Calculated properties

r2SCAN predicts that the (20-21) surface plane of SiBCP (P3m1, #156) (remark: may be polar) has a surface energy of 2.3 J/m².
r²SCAN+rVV10 gives copper zinc nickel telluride (Cu<sub>2</sub>ZnNiTe<sub>4</sub>) (I-42m, #121) (wavelength: 633, thickness: 10) a CIE a* of 13, a yellowness (b*) of 54, a chroma C* of 55, a solar absorptivity of a planar surface of 42 % and a T<sub>vis</sub> (daylight, 10 nm thick film) of 76 %.
PBEsol predicts that NiAs-type ScTe has an E<sub>f</sub> of -1.2 eV/atom.
r2SCAN predicts that AlSb7O19 (C2) (no spin) has a V/N of 11 Å3/atom.
As measured, Na2O (Fm-3m) has a bulk modulus of 55.6 GPa (synchrotron powder X-ray diffraction in a diamond anvil cell). r2SCAN predicts that sodium oxide (Na<sub>2</sub>O) (Fm-3m, #225) has a bulk modulus B of 53 GPa.
r2SCAN gives NaCl-type CaSe (temperature: 300) a phonon thermal conductivity κ<sub>ph</sub> in the direction where it is highest, from the Boltzmann equation with r2SCAN at 300 K of 16.30 W m⁻¹ K⁻¹, an isotopically pure average lattice thermal conductivity at 300 K (r2SCAN, BTE) of 18.01 W m⁻¹ K⁻¹, a 4-phonon to total scattering rate ratio for heat-carrying modes (phonon BTE, r2SCAN, 300 K) of 13.4 %, a r2SCAN BTE mean free path Λ<sub>50</sub> at 50% thermal conductivity accumulation at 300 K of 36.9 nm, a BTE-calculated LTC along the a axis at 300 K using r2SCAN of 16.30 W m⁻¹ K⁻¹ and a lattice thermal conductivity along the b axis at 300 K (BTE, r2SCAN) of 16.30 W m⁻¹ K⁻¹.
HSE06 gives GaInAuCuTe<sub>4</sub> (I-4, #82) a total magnetic moment per atom of 0.0 μB per atom.
G0W0@r²SCAN (with r²SCAN's spin-orbit coupling added) predicts that gallium aluminum nitride (Ga<sub>3</sub>AlN<sub>4</sub>) (P6<sub>3</sub>mc, #186) has a calculated minimum direct band gap (G0W0+SOC) of 4.16 eV and a calculated ΔE<sub>g</sub> (direct minus fundamental, SOC-corrected G0W0) of 0.00 eV.
HSE06 gives In<sub>5</sub>Ta<sub>5</sub>O<sub>4</sub>CN<sub>2</sub>F<sub>20</sub> (P4mm, #99) an ε(0) of 18.
r2SCAN predicts that Li2Ca6Sc4O11 (P-3m1) (remark: the magnetic order is undecided) has a total magnetic moment per atom of 0.1 μB per atom.
r²SCAN+rVV10 gives Ni3GaTe2 (P63/mmc) a modulus of elasticity in shear of 29 GPa and a modulus of elasticity in tension of 75 GPa.
HSE06 gives lithium niobium oxide (Li<sub>5</sub>NbO<sub>5</sub>) (C2/m, #12) a highest principal lattice thermal conductivity at 300 K from the Peierls–Boltzmann equation with the HSE06 hybrid functional of 5.41 W m⁻¹ K⁻¹.
r²SCAN+rVV10 predicts that the (001) surface of YC (C2/m) has an electron work function of 3.8 eV.
linear response in PBEsol gives PtPb (P63/mmc) an electron-phonon coupling parameter λ<sub>el</sub>-ph of 0.76.
HSE06 predicts that Sr<sub>4</sub>Si<sub>4</sub>C<sub>3</sub> (P2<sub>1</sub>, #4) (temperature: 300) has a lattice part of the thermal conductivity parallel to c at 300 K (Boltzmann transport theory, HSE06 hybrid DFT) of 0.59 W m⁻¹ K⁻¹.
r2SCAN gives platinum aluminum oxide (PtAlO<sub>2</sub>) (R-3m, #166) a crystal density of 10.13 g/cm3, a decomposition energy ΔE<sub>d</sub> (compound minus competing phases) of -12 meV/atom and a total density of states (TDOS) at E<sub>F</sub> of 0.13 per eV per atom.